Calculations on Ca6Bi3Br2Cl (P31m) with LAK yield a mean electron mass of 0.25 m_e.
Calculations on a two-dimensional crystal of TiPbSe2Te2 (lattice parameters set to TiSnSe2Te2 values) with r2SCAN (remark: doubtful) yield a work function of 5.41 eV.
Experimentally, unstrained FeNi3 (Cu3Au type (L1_2), Pm-3m) has an ordered moment of 2.97 μB (for Fe, 298 K, neutron diffraction and magnetization). With optB88-vdW, we obtain for L12 FeNi3 (+0.5% axial strain in the [001] direction) a density of states at the Fermi level of 0.788 states/eV per atom, a spin polarisation near the Fermi level of -62.48 %, a largest spin moment on one atom of 2.841 μB, an energy relative to the unstrained cell of 0.153 meV/atom and a uniaxial stress, positive in tension of 0.853 GPa.
With LDA, we obtain for SiSn (Fm-3m) a density of states within about 0.2 eV of the Fermi level of 0.521 states/eV per atom, a mean Fermi velocity of 12.92 10⁵ m/s and an energy relative to the Cm structure of 143.7 meV/atom.
With PBE, we obtain for Ti4MoCN4 (R3m) a density of states within about 0.2 eV of the Fermi level of 0.431 states/eV per atom.
Calculations on Pb2SnTiS6 (Pm) with LDA (remark: doubtful: it includes the strain energy of another functional's geometry) yield an energy of formation of -0.66 eV/atom.
In experiments on Co (P63/mmc), the ordered moment is 1.71 μB (powder, for Co). Calculations on α-Co (P6_3/mmc) with r2SCAN yield a density of states within about 0.2 eV of the Fermi level of 0.723 states/eV per atom, a spin polarisation near the Fermi level of -68.59 % and a largest spin moment on one atom of 1.889 μB.
With MACE-MPA-0+D3(BJ) (machine-learned potential), we obtain for HfVTi2O8 (Pmm2) a lowest optical phonon at the zone centre (negative if imaginary) of -122.0 cm⁻¹.
Calculations on antiperovskite ZnCo3C with PBE yield a volume of 10.3 Å³/atom.
Calculations on Ta2Zr3Al (R32) with PET-OMat-S (machine-learned potential) yield a volume of 20.2 Å³/atom.
Calculations on HfSSe (P3m1) (shear strain of +1.5% between the [0001] and [1-100] directions) with WC yield a calculated smallest direct gap of 1.473 eV.
Calculations on GaAlSb2 (P3m1) with PET-OMat-S (machine-learned potential) yield a volume of 30.2 Å³/atom.
Calculations on Fe2CO (R-3m) (ISPIN = 1) with PBEsol yield a density of states within about 0.4 eV of the Fermi level of 1.490 states/eV per atom.
Calculations on Ti2GaAl (Cmmm) (+1.5% biaxial strain in the (100) plane) with PBE yield a calculated band gap of 0.00 eV.
With optB88-vdW, we obtain for Ge3C (P6_3mc) (+2.25% biaxial strain parallel to (0001), zero out-of-plane strain) a density of states within about 0.2 eV of the Fermi level of 0.146 states/eV per atom.
With PBE+U, we obtain for Na2CaCo2F8 (R-3m) a volume of 15.2 Å³/atom.
Calculations on WRu3O8 (Pmmm) with LDA yield a volume of 10.4 Å³/atom.
With r2SCAN, we obtain for AuAgIn (F-43m) (remark: doubtful: it includes the strain energy of another functional's geometry) an energy of formation of -0.11 eV/atom.
With vdW-DF-C09, we obtain for Cs2SiCl2F4 (I4/mmm) (-1% (110) biaxial strain) a volume of 20.1 Å³/atom.
Calculations on LaGdV2O8 (I-4m2) with MACE-MPA-0 (machine-learned potential) yield a lowest optical phonon at the zone centre (negative if imaginary) of 104.4 cm⁻¹.
Calculations on CdZnO2 (P3m1) with LDA yield an energy relative to the P-4m2 structure of 20.97 meV/atom.
Calculations on VMo3N4 (P2/m) with r2SCAN yield a calculated band gap of 0.00 eV.
Calculations on NbSi3C2Ge2 (Cm) with GFN1-xTB (tight binding) yield a bulk modulus of 94 GPa.
Calculations on NbTa3Si4 (Pmm2) (lattice parameters set to ZrTa3Si4 values) with LDA yield a density of states within about 0.2 eV of the Fermi level of 0.404 states/eV per atom.
Measurements on unstrained ScAlO3 (Pnma) find a volume of 9.30 Å³/atom (293 K, diffraction). Calculations on ScAlO3 (Cm) (-0.75% (100) biaxial strain) with PBEsol yield a volume of 11.0 Å³/atom.
With LAK, we obtain for Mg10TlGa (C2) (-3% (001) biaxial strain) a calculated band gap of 0.00 eV.
With r2SCAN, we obtain for Al2TaSbO8 (P2) a volume of 10.0 Å³/atom.
Calculations on BaSrZn2O2S2 (Amm2) with PBEsol yield a mean electron mass of 0.42 m_e.
Calculations on Co2Cu (I4/mcm) (P = 3 GPa) with MEAM (force field) yield a volume of 12.3 Å³/atom.
With PBE, we obtain for LaIn3 (Pm-3m) (remark: doubtful) a mean Fermi velocity of 5.912 10⁵ m/s.
With PBEsol, we obtain for HgCd2S2Se (Imm2) an energy of formation of -0.46 eV/atom.
Calculations on LaTaP2I2 (R-3m) with r2SCAN (remark: doubtful) yield a density of states within about 0.2 eV of the Fermi level of 0.154 states/eV per atom.